Q: What does DFT (PBE) give for Fe5Pt2 in C2/m (remark: doubtful: it includes the strain energy of another functional's geometry)?
A: The energy of formation is 0.0 eV per atom.

Q: What does PBE+D3(BJ) give for MgSnO2 in P21/m?
A: The calculated band gap is 1.7 eV.

Q: What does DFT-LDA give for Y2Ni3PCl in R3m (uniaxial [0001] strain of +2%)?
A: The calculated band gap is 0.0 eV.

Q: What does PET-OMat-S (machine-learned potential) give for Ge2Si in P3m1?
A: The lowest optical phonon at the zone centre (negative if imaginary) is 63.13 cm⁻¹.

Task: estimate the r2SCAN meta-GGA result for wolframite-type NiWO4 (magnetic moments reversed on every other (100) plane).
Answer: largest spin moment on one atom 1.648 μB and energy relative to the ferromagnetic start -16.41 meV per Ni atom
Measurements on NiWO4 (P2/c) find an ordered moment of 2.25 μB (for Ni, by neutron diffraction, on a single crystal).

Task: estimate the optB86b-vdW result for TaNb2VO10 in Pm (remark: doubtful: it includes the strain energy of another functional's geometry).
Answer: energy of formation -2.8 eV per atom

Task: estimate the PET-OMAD-S (machine-learned potential) result for ScAsGa4Al2N8 in I-4m2.
Answer: lowest optical phonon at the zone centre (negative if imaginary) 79.43 cm⁻¹

Task: estimate the DFT (PBE) result for D022 VNi3 in I4/mmm (at 4 GPa).
Answer: change in volume -1.783 %

Task: estimate the DFT (PBE) result for HfS2 in Fm-3m.
Answer: density 6.656 g/cm³, mean distance to the nearest neighbour 2.699 Å, lattice constant a 6.233 Å and mean distance from the S site to its 4 nearest neighbours 2.699 Å
When HfS2 (hexagonal, P-3m1) is measured, the density is 6.03 g/cm³ (theoretical density).

Task: estimate the vdW-DF2 result for MgCoO2 in R-3m (at 8 GPa).
Answer: net moment 0.8 μB per atom

Q: What does AM05 give for ordered HgSe0.25Te0.75 in R3m (uniaxial [0001] strain of -0.5%)?
A: The calculated band gap is 0.0 eV.

Q: What does PBEsol+D3(BJ) give for ordered GaP0.5Sb0.5 in R3m (at 2 GPa) (remark: doubtful)?
A: The density of states within about 0.2 eV of the Fermi level is 0.034 states/eV per atom.

Q: What does DFT (PBEsol) give for L12 PdAu3 in Pm-3m (uniaxial [001] strain of -1.5%) (remark: doubtful)?
A: The density of states within about 0.2 eV of the Fermi level is 0.321 states/eV per atom.

Q: What does DFT (PBE) give for InCuO in Cmme?
A: The volume is 19 Å³ per atom.

Q: What does DFT (PBEsol) give for a sheet of CrTe2 (+2% uniaxial strain in its plane, at right angles to a shortest lattice vector)?
A: The net moment is 0.8 μB per atom.

Task: estimate the SevenNet-l3i5 (machine-learned potential) result for Y3InN4 in C2/m.
Answer: energy of formation -1.2 eV per atom

Q: What does HSE03 give for Bi2Te in P-3m1 (remark: doubtful: the step to a band edge, which was taken from another method's bands, may not hold here)?
A: The calculated band gap is 0.0 eV.

Task: estimate the CHGNet 0.3.0+D3(BJ) (machine-learned potential) result for Ga2AlN3 in P3m1 (at 16 GPa).
Answer: volume 10 Å³ per atom

Task: estimate the EAM (force field) result for Cu.
Answer: volume 12 Å³ per atom
Experiment gives it a volume of 11.81 Å³/atom (diffraction).

Q: What does PET-OMAD-S (machine-learned potential) give for SnSi3CGe3 in Cm (+1.5% (010) biaxial strain)?
A: The energy relative to the unstrained cell is 4.287 meV/atom and the mean in-plane stress, positive in tension is 2.287 GPa.

Q: What does DFT (PBE) give for ordered Zr0.75Ti0.25O2 in I-42m?
A: The calculated band gap is 3.4 eV.

Q: What does rigid-ion Morse (force field) give for Zn4GeSiO8 in I-4 (uniaxial [001] strain of +1.5%)?
A: The energy relative to the unstrained cell is 0.511 meV/atom and the uniaxial stress, positive in tension is 0.936 GPa.

Task: estimate the rev-vdW-DF2 result for TiSi2C2Sn in P3m1.
Answer: density of states within about 0.2 eV of the Fermi level 0.441 states/eV per atom, spin polarisation near the Fermi level 29.71 % and largest spin moment on one atom 0.190 μB

Q: What does DFT (PBEsol) give for ZrNbO4 in P21212 (remark: doubtful: it includes the strain energy of another functional's geometry)?
A: The energy of formation is -3.0 eV per atom.